compound	space group	system	functional	remark	result	expt.
Hf₃TiS₇Se	Cm	point defect Se_S⁰ (site 3 of 7), 36-atom cell, μi = μi(pure element)	r2SCAN+rVV10	doubtful: it includes the strain energy of another functional's geometry	E_f 0.53 eV	-
Ca₃Zn₅Ru₂O₁₂	R32	-	optB88-vdW	doubtful: it includes the strain energy of another functional's geometry	heat of formation -1.90 eV per atom	-
CsRbCd₂Sb₂	P4mm	-	MACE-MPA-0 (machine-learned potential)	-	GH 8.64 GPa; VRH-averaged elastic modulus E 22.20 GPa; c11 33.26 GPa; c12 10.35 GPa; c13 11.52 GPa; c33 23.20 GPa	-
Pd5Ni	P4/mmm	(101) surface, 7.9 Å film	HISS	-	density of states within about 0.2 eV of the Fermi energy 0.272 states/eV per atom; electron spin polarization in an energy window around EF -31.89 %; highest spin magnetic moment among all atomic sites 1.545 μB	-
lead(II) telluride (PbTe)	P6₃/mmc	-	DFT (PBEsol)	-	V/N 34.0 A^3/atom	PbTe (Fm-3m): volume 33.36 Å³/atom (120 K, diffraction)
AgZn₂AlS₄	I4̄2m	point defect Cd_Zn, 1 out of 8	r2SCAN+rVV10	-	substitution energy 0.38 eV	-
Sr₂MgZn	R3m	point defect Ca_Mg, 1 out of 7	rev-vdW-DF2	doubtful: it includes the strain energy of another functional's geometry	substitution energy 0.72 eV	-
Sr₂LaTe₃(101̄0) surface	P3̄m1	11.9 Å thin film	hybrid DFT (HSE06)	doubtful: it includes the strain energy of another functional's geometry	E_surf 0.71 J m-2	-
MgAu₅Al	P4/mmm	point defect Cu_Au (12-fold site), 1 out of 20	DFT (r2SCAN)	-	density of states within about 0.4 eV of the Fermi energy 0.279 states/eV per atom	-
distrontium stannate (Sr₂SnO₄)	P4₂/ncm	point defect Ga_Sn, 1 out of 4	hybrid DFT (HSE06)	doubtful: the cell isn't fully relaxed	computed width of the largest electronic gap close to EF 3.765 eV; computed highest occupied to lowest unoccupied eigenvalue gap 0.472 eV; net spin magnetization integrated over the cell 1 μB; highest spin magnetic moment among all atomic sites 0.330 μB	undoped Sr2SnO4 (Cmce): optical gap 4.6 eV (roughly, at an unstated temperature, by optical absorption)
CaCu2Al	R-3m	-	SOGGA	-	density of states within about 0.2 eV of the Fermi energy 0.442 states/eV per atom; ⟨vF⟩ 7.370 10⁵ m/s	-
BiRu₂AlO₆	R3	point defect In_Al, 1 out of 4	MS0	doubtful: it includes the strain energy of another functional's geometry	substitution energy 3.49 eV	-
NbCrB₈	C2/m	-	DFT (PBEsol)	-	bulk modulus K 267 GPa	-
ScHf₅N₆	C2/m	point defect V_N⁰ (site 2 of 2), 36-atom host supercell	DFT (r2SCAN)	-	average outward relaxation of the first-neighbor shell around the defect 0.026 Å; maximum host-atom displacement 0.054 Å	-
Al₅As₄Sb	Imm2	point defect Liᵢ⁰, 30-atom host supercell	DFT (r2SCAN)	-	maximum host-atom displacement 0.082 Å	-
Hf₂Nb₂S₅Te₃	Pm	point defect As_Te (site 3 of 3), 1 out of 6	rVV10	-	substitution energy 0.41 eV	-
LaYSeS	R3m	-	r2SCAN+SOC	doubtful: it includes the strain energy of another functional's geometry	heat of formation -2.27 eV per atom	-
ZrPd₂In(110) surface	P4/mmm	7.2 Å thin film	LDA (VWN)	doubtful: it includes the strain energy of another functional's geometry	E_surf 1.30 J m-2	-
MgAg₂GeSe₄(100) surface	I4̄	14.8 Å thin film	optB86b-vdW	doubtful: it includes the strain energy of another functional's geometry	E_surf 0.59 J m-2	-
Y3Fe2B2N3	I4/mmm	(100) surface, 6.8 Å film	hybrid DFT (HSE06)	-	density of states within about 0.2 eV of the Fermi energy 0.097 states/eV per atom; electron spin polarization in an energy window around EF 47.39 %; highest spin magnetic moment among all atomic sites 2.962 μB	-
Cs₂HOCl	-	(010)-oriented film, thickness: approx. 9 Å, indexing: ordered cell, substitution: Tl for outermost Cs	hybrid DFT (HSE06)	-	VBM depth below vacuum 5.43 eV	-
caesium hexafluorotitanate (Cs₂TiF₆)	Fm3̄m	-	hybrid DFT (HSE06)	-	heat of formation -3.43 eV per atom	-
FePt₄Pd₄(110) surface	I4/mmm	5.8 Å thin film	DFT (r2SCAN)	-	computed E_gap 0.00 eV	-
ZnSnO3	R3m	-	HSE06+D3(BJ)	-	computed E_gap 0.23 eV	ZnSnO3 (R-3): optical gap 3.7 eV (at an unstated temperature, by optical absorption)